Simulation summary

MACE-MPA-0 (machine-learned potential) run on monoclinic TiLaO3 in C2/m finished: atomic volume = 15.3 Å³ per atom; vs expt.: TiLaO3 (Pm-3m): volume 12.05 Å³/atom (diffraction)
DFT (r2SCAN) run on tetragonal BiCuCa in P4/nmm finished: atomic volume = 24.4 Å³ per atom